Calculated properties

Calculations on TlSbO3 [P-31m] with r2SCAN+rVV10 yield a volume of 22.8 Å3/atom. Measurements on TlSbO3 (P6322) find a volume of 17.40 Å³/atom (diffraction). With HSE, we obtain for cubic perovskite CsCaF3 [Pm-3m] a theoretical energy gap of 9.37 eV. Calculations on Br<sub>2</sub>H<sub>4</sub>Mn<sub>5</sub>O<sub>8</sub> [Cm, no. 8] with GGA-PBE yield a magnetization M of 0.16 Bohr magnetons per atom. Calculations on Cu<sub>2</sub>S<sub>2</sub>Zn [I-42d, no. 122] with r2SCAN+rVV10 yield a magnetization M of 0.00 Bohr magnetons per atom.